Compound & Symmetry & Case & Method & Remark & Result & expt. \\
\hline
Zr₅Co₄Ni & P4/mmm & (001) surface plane & r²SCAN & - & adsorption energy of H by r2SCAN -0.83 eV; adsorption energy of S by r2SCAN -4.09 eV; adsorption energy of H less that of S by r2SCAN 3.26 eV & - \\
Ni₂VTe₃ & P6₃/mmc & - & r²SCAN & - & calculated band gap 0.00 eV & - \\
Cs₆MgTe₄ & P6₃mc & - & DD-RSH-CAM with spin-orbit coupling & - & calculated band gap 3.26 eV & - \\
BaSr2PbF8 & R-3m & - & r²SCAN & - & density 5.36 g/cm³; energy above competing phases 11 meV/atom; cohesive energy 5.07 eV/atom & - \\
Hf₂V₂C₃ & C2/m & S in an interstitial position & r²SCAN & - & binding energy of one added S atom -0.45 eV; volume that one added S atom takes up 13.7 Å³; change of the cell's net moment with one S atom added 0.00 μB & - \\
Mo₃Zn₃N & Fd3̄m & - & r2SCANh & - & density 9.34 g/cm³; energy above competing phases -14 meV/atom & - \\
Sc2MoO6 & P42/mnm & (001) surface, against: CdTe & r2SCAN+rVV10 & - & semilocal ionisation energy 4.64 eV; semilocal electron affinity 2.50 eV & - \\
silver(I) arsenate & P4̄3n & neutral O vacancy & HSE & - & change of the net moment by a vacancy 0.00 μB & - \\
Na₃ReN₃ & P2₁/c & compare: mixture & BEEF-vdW & - & formation energy in BEEF-vdW -0.344 eV per atom; spread of the formation energy over BEEF-vdW's ensemble 0.190 eV per atom; spread of the energy above the mixture of its competing phases 22 meV per atom; share of the ensemble in which it lies below the mixture of its competing phases 92 % & - \\
LaScGe₃ & P6₃/mmc & - & r²SCAN & - & bulk modulus 80 GPa & - \\
Y5Bi3 & Pnma & - & r²SCAN & - & volume 29.7 Å³ per atom & volume 28.87 Å³/atom (diffraction) \\
LaGeS₃ & P2₁/c & - & a search for surface states (r2SCAN+rVV10) & may differ on a face or cut of like energy & calculated reach of empty surface states into the gap 0.00 eV; calculated reach of filled surface states into the gap 0.00 eV; calculated part of the gap that surface states fill 0.00 eV & - \\